Simulation summary

formula  space group  system  theory  remark  result  observed
W2Se3S  Cm  sheet, 1 layer  r2SCAN+D3(BJ)  doubtful: it includes the strain energy of another functional's geometry  E_f -0.62 eV atom⁻¹  -
PdNiAl3  P3m1  (11-20) surface, 8.1 Å film  PET-OMat-S (machine-learned potential)  -  specific surface energy 1.42 J/m^2  -
Hg2PBr  R3m  sheet, 3 layers  PBE+D4  -  cleavage energy Ecl 0.33 J/m^2  -
L12 TiCo₃  -  Mo_Ti, on 1 of 8 sublattice sites  SevenNet-0 (machine-learned potential)  -  substitution energy E_sub 1.12 eV  -
willemite-II silicon nitride  -  Ge_Si, on 1 of 12 sublattice sites  SevenNet-0+D3(BJ) (machine-learned potential)  -  substitution energy E_sub 2.38 eV  -
Zn4Sn2SiGeN8  P1  -  PBE+D3(BJ)  -  orientationally averaged effective hole mass (harmonic average) 0.478 m_e; E_mix (ref. Zn₂SnGeN₄ and Zn₂SnSiN₄, both Pc) 2.867 meV atom⁻¹  -
HZO (001) surface  P2₁/c, #14  5.4 Å slab  DFT (PBEsol)  -  IP 6.76 eV  -
delafossite PdCoO₂ (10-10) surface  R-3m, #166  4.1 Å slab  PW91  -  work function 5.72 eV  PdCoO2 (R-3m): work function = 7.8 eV (single crystal, (0001) face, scanning tunnelling microscopy)
Bi2Te2Se  R-3m  sheet, 1 layer  HSE06@PBE  -  calculated minimum direct band gap 1.711 eV  Bi2Te2Se (R-3m): band gap = 0.3 eV (n-type)
dititanium oxide  -  (10-10) surface slab, ~10 Å thick, outermost Ti replaced by Co  PBEsol+U  -  density of states within about 0.2 eV of the Fermi energy 0.286 states/eV per atom; spin polarisation near the Fermi level 15.20 %; maximum local spin moment 1.748 μB  -
NaYAgIn (110) surface  P4mm, #99  5.1 Å slab  DFT (PBE)  -  calculated Eg 0.00 eV  -
Cd2SeTe  R3m  (11-20) surface, 8.9 Å film  DFT (PBEsol)  -  IP 5.47 eV  -